Formula	Symmetry	Case	Functional	Theoretical band gap E_g [eV]	expt.
tetragonal Ni2RuCuAl2	P-4m2	pressure: 20 GPa	DFT-PBEsol	0.00	-
monoclinic GaAl3O6	Cm	-	DFT-PBE	3.85	GaAl3O6 (alloy, R-3c): band gap = 7.88 eV (film, XPS energy-loss onset)
ilmenite-type LiAsO3	R-3	-	GW (G0W0 from PBE)	6.07	-
Ga3NPAs	P3m1	-	RPBE	0.00	-
rock-salt LiCl	Fm-3m	+4.5% (110) biaxial strain	DFT-PBEsol	5.77	unstrained LiCl (rock salt, Fm-3m): band gap = 9.4 eV (mostly low-temperature values)
Pb2TeSeO6	Pm	-	DFT-r2SCAN	2.82	-
cinnabar-type HgSe	-	-	SCAN	0.78	HgSe (F-43m): band gap = 0.0 eV (zero-gap material)
orthorhombic CoAl	Pmm2	-2.25% uniaxial deformation along [001]	DFT-PBE	0.00	unstrained CoAl (Pm-3m): band gap = 0 eV (metallic, no gap)
cubic MnSe2	Pa-3	-	HSE03	0.00	-
orthorhombic W2GeSi3	Cmmm	-1% uniaxial deformation along [100]	DFT-PBE	0.00	-
orthorhombic GeSi3	Pmn21	-	GW (G0W0 from PBE)	0.99	-
rhombohedral Fe3Co3Si2	R3m	-1.5% (0001) biaxial strain	DFT-PBEsol	0.00	-